DFT results

AsIrTe (Pmn21) | HSE03 | calculated band-gap energy 0.46 eV
BeHg3S2Te2 (R3m) | PET-OMat-S (machine-learned potential) | cell volume per atom 28.1 Å³ per atom
AlHfLiPt (F-43m) | hybrid DFT (HSE06) | electron band mass 1.40 m0
BPbTi3 (Pm-3m), on the lattice of Ti3GaB | PBEsol+DMFT | largest screened d-shell local moment in the paramagnetic phase 0.186 Bohr magnetons | largest unscreened (instantaneous) d-shell local moment 1.629 Bohr magnetons | quasi-particle mass in units of the bare band mass 1.249
BaPtSn3 (I4mm), on the lattice of BaPtGe3 | PBEsol+SOC | electronic density of states near the Fermi level (within about 0.2 eV) 0.277 states/eV per atom
AuBaGa3 (I4mm) | hybrid DFT (HSE06) | cell volume per atom 22.8 Å³ per atom
Cs2MgH4 (I4/mmm), +1.2% biaxial strain in the (100) plane | HISS | calculated band-gap energy 4.39 eV
Al3CuIrNiZr3 (P-6) | TPSS | calculated band-gap energy 0.00 eV
Sr2Y (R-3m) | AM05 | cell volume per atom 42.9 Å³ per atom
LuPt (Cmcm) | hybrid DFT (HSE06) | calculated band-gap energy 0.00 eV
Li2TlNO4 (I-42m) | DFT-LDA | electron band mass 0.74 m0
NiPdTi5V (Pmm2), +4.5% biaxial strain in the (100) plane, other dimensions held | DFT (PBEsol) (remark: without LO-TO splitting) | maximum zone-center phonon frequency (no LO-TO splitting) 299 cm^-1
Pb3SnS2Se2 (R-3m) | TASK (remark: doubtful) | electron band mass 0.19 m0
As4BeSiSnZn (I-4) | DFT-LDA | electron band mass 0.27 m0
rhombohedral Ni3Se2 (R32) | BLYP (remark: doubtful: it includes the strain energy of another functional's geometry) | formation energy from the elements -0.15 eV/atom [measured: formation enthalpy = -179.5 kJ/mol (298.15 K, direct reaction calorimetry)]
Ba2AlTaO6 (P4/mmm) | hybrid DFT (HSE06) | calculated band-gap energy 2.24 eV
modified-fluorite O2Ru | GFN1-xTB (tight binding) | cell volume per atom 9.7 Å³ per atom [measured: O2Ru (P42/mnm): volume = 10.46 Å³/atom (diffraction)]
AlAs2In3P2 (P3m1), -3% uniaxial strain along [1-100] | DFT (PBEsol) | elastic strain energy 6.068 meV/atom | uniaxial stress (tension positive) -2.516 GPa
PtPdAgSb (F-43m) | SevenNet-0 (machine-learned potential) | cell volume per atom 17.6 Å³ per atom
Ca6S5Se (C2/m) | DFT (PBEsol) | minimum optical phonon frequency ω_min at the Γ point (imaginary modes negative) 126.2 cm^-1
Na2SnCd2Te4 (C2/m) | DFT (PBEsol) (remark: doubtful) | mean electronic dielectric constant ε_∞ 10.05 | directionally averaged long-wavelength refractive index 3.170
InLa7 (Fm-3m), +4.5% uniaxial strain along [110], other dimensions held | AM05 | electronic density of states near the Fermi level (within about 0.2 eV) 1.350 states/eV per atom | elastic strain energy 13.49 meV/atom | uniaxial stress (tension positive) 2.548 GPa
Ag2AlAsS4 (P1), +1.6% biaxial strain in the (001) plane | PET-MAD-S 1.6 (machine-learned potential) | cell volume per atom 22.3 Å³ per atom
ErPtBi (F-43m), -2% biaxial strain in the (001) plane | CHGNet 0.3.0 (machine-learned potential) | cell volume per atom 25.0 Å³ per atom